DFT results

Task: estimate the HSE result for the (1 0 1) tetragonal Ba4Sr4Ca5 surface [I4/m] (5.5 Å slab).
Answer: mean density of states in a window of roughly ±0.2 eV centred on E_F 1.221 states/eV per atom

Task: estimate the MACE-MPA-0 (machine-learned potential) result for rhombohedral IrCo3Ni [R3m].
Answer: K_0 226 GPa

Task: estimate the GGA-PBEsol result for a thin film exposing the (11-20) face of AuSnAs (around 8 Å in thickness, indices relative to the ordered structure's axes, outermost Au exchanged for Ag).
Answer: mean density of states in a window of roughly ±0.2 eV centred on E_F 0.454 states/eV per atom

Task: estimate the r²SCAN+D3(BJ) result for TaMo3Se6Te2 [P-6m2].
Answer: length of lattice vector a 3.355 Å and c 26.88 Å

Task: estimate the r²SCAN+SOC result for the (11-20) hexagonal BaAg2 surface [P6/mmm] (7.2 Å slab).
Answer: theoretical bandgap energy 0.00 eV

Q: What does HSE give for tetragonal Fe2ZnAl [P4/mmm]?
A: The mean atomic volume is 13.5 Å3/atom.

Task: estimate the r²SCAN+SOC result for the (1 1 0) B2 ScAu surface (9.5 Å slab).
Answer: mean density of states in a window of roughly ±0.2 eV centred on E_F 0.795 states/eV per atom

Q: What does r²SCAN give for a cadmium-for-aluminum substitution (site 1 of 2) in triclinic Ti2Ru5Al3 [P-1] (sublattice concentration 1/9)?
A: The length of lattice vector a is 3.058 Å, the cell parameter along the b axis is 6.749 Å, the c is 6.747 Å, the mean dopant–neighbour distance over the 8 closest atoms is 2.673 Å and the change in average atomic volume is 1.435 %.

Task: estimate the r²SCAN result for a germanium-for-indium substitution in tetragonal SrIr2In2 [I4/mmm] (sublattice concentration 1/10).
Answer: mean density of states in a window of roughly ±0.4 eV centred on E_F 0.504 states/eV per atom

Q: What does HSE give for a neutral vacant gallium site (site 4 of 6) in trigonal Ga3AlN3P [P3m1] (48-atom simulation cell)?
A: The mean density of states in a window of roughly ±0.4 eV centred on E_F is 0.144 states/eV per atom.

Q: What does GGA-PBEsol give for the (100) surface of Pd4Ag3Ga [I4/mmm] (6.2 Å film)?
A: The specific surface energy is 1.41 J/m^2.

Task: estimate the GGA-PBEsol result for the (1 0 0) monoclinic Cr3Rh7 surface [C2/m] (13.2 Å slab) (remark: not the ground state).
Answer: mean density of states in a window of roughly ±0.2 eV centred on E_F 1.246 states/eV per atom, spin polarization near the Fermi level 33.08 % and largest local magnetic moment (spin contribution) 2.735 μ_B

Q: What does r²SCAN+D3(BJ) give for a free-standing 2D crystal of hexagonal ordered InTe0.5Se0.5 [P63mc] (1 ML) (remark: doubtful)?
A: The CBM depth below vacuum is 4.33 eV.

Q: What does HSE give for monoclinic CuCdAlS3 [Cm]?
A: The theoretical maximum bandgap in the neighbourhood of the Fermi energy is 1.999 eV and the theoretical gap between the highest occupied and lowest unoccupied levels is 1.999 eV.

Task: estimate the HSE result for the (1 0 0) monoclinic Sc2NiCu6 surface [C2/m] (10.9 Å slab).
Answer: work function φ 4.20 eV

Q: What does r²SCAN give for a thin film exposing the (110) face of GdPtSi (slab thickness of about 7 Å)?
A: The work function φ is 3.85 eV.

Task: estimate the r²SCAN result for an arsenic-for-phosphorus substitution (next to 4 In) in monoclinic In2AlN2P [Pm] (sublattice concentration 1/4).
Answer: length of lattice vector a 6.260 Å, cell parameter along the b axis 3.569 Å, c 8.940 Å, mean dopant–neighbour distance over the 4 closest atoms 2.480 Å and change in average atomic volume 0.851 %

Q: What does r²SCAN+D3(BJ)-ATM give for an arsenic-for-tellurium substitution (next to 1 Cd, 2 Mg and 1 Zn) in monoclinic ordered Mg0.25Cd0.25Zn0.5Te [Pm] (6.25% As-doped) (remark: doubtful)?
A: The cell spin magnetic moment is 0.500 μ_B and the largest local magnetic moment (spin contribution) is 0.099 μ_B.

Q: What does HISS give for the (1 1 0) tetragonal ScHf4Zn5 surface [P4/mmm] (9.2 Å slab)?
A: The work function φ is 4.28 eV.

Q: What does r²SCAN+SOC give for a copper-for-platinum substitution (site 2 of 4) in tetragonal Hf2Pt9Zn [P4/mmm] (sublattice concentration 1/18)?
A: The mean density of states in a window of roughly ±0.4 eV centred on E_F is 0.413 states/eV per atom.

Task: estimate the GGA-PBEsol result for the (010) surface of U2CrN3 [Immm] (7.4 Å film) (remark: doubtful).
Answer: work function φ 2.79 eV

Task: estimate the HSE result for the (10-10) hexagonal Fe3Sn surface [P63/mmc] (13.9 Å slab).
Answer: theoretical bandgap energy 0.00 eV

Q: What does HSE give for orthorhombic Ru2Co3 [Immm]?
A: The net magnetization is 1.32 μB per atom.

Q: What does GGA-PBEsol give for tetragonal Pb4GeSe5 [I4]?
A: The C13 is 11.24 GPa, the C33 is 111.2 GPa, the C44 is 10.23 GPa, the Voigt-Reuss-Hill Poisson ratio ν_VRH is 0.289, the polycrystalline longitudinal elastic wave velocity v_l is 3.238 km/s and the S-wave velocity of the polycrystalline material is 1.765 km/s.

Q: What does HSE give for orthorhombic In4N2PSb [Amm2]?
A: The mean density of states in a window of roughly ±0.4 eV centred on E_F is 0.126 states/eV per atom.

Task: estimate the r²SCAN result for monoclinic CaLa2Ni4Ga2 [C2/m].
Answer: length of lattice vector a 10.29 Å, cell parameter along the b axis 4.168 Å, c 8.194 Å, density 6.632 g/cm3, mean nearest-neighbor separation 2.574 Å and ∠(a, c) of the conventional cell 99.53 °

Task: estimate the r²SCAN+rVV10 result for tetragonal ScPd7P2 [I4/mmm].
Answer: mean density of states in a window of roughly ±0.4 eV centred on E_F 0.352 states/eV per atom

Task: estimate the HSE result for orthorhombic silver thioarsenate [Pmn21].
Answer: length of lattice vector a 7.920 Å, cell parameter along the b axis 6.992 Å and c 6.661 Å
As measured, it has a = 7.801, b = 6.973, c = 6.567 Å (diffraction, on the paper's own axes).

Q: What does HSE03 give for the (100) surface of SrCaZnP2 [Cmc21] (8.2 Å film)?
A: The theoretical bandgap energy is 1.21 eV.

Task: estimate the r²SCAN result for an iridium-for-rhodium substitution in hexagonal La7Rh3 [P63mc] (sublattice concentration 1/12).
Answer: length of lattice vector a 10.09 Å, c 6.650 Å, mean dopant–neighbour distance over the 9 closest atoms 3.185 Å and change in average atomic volume -0.043 %

Task: estimate the GGA-PBEsol result for a magnesium-for-lithium substitution in a sheet of Li2PdI6 (sublattice concentration 1/8).
Answer: cell spin magnetic moment 1 μ_B and largest local magnetic moment (spin contribution) 0.106 μ_B

Task: estimate the OFR2 result for a germanium-for-aluminum substitution (site 2 of 2) in monoclinic In4Al2NP5 [Pm] (sublattice concentration 1/4) (remark: doubtful: it includes the strain energy of another functional's geometry).
Answer: substitutional energy 1.62 eV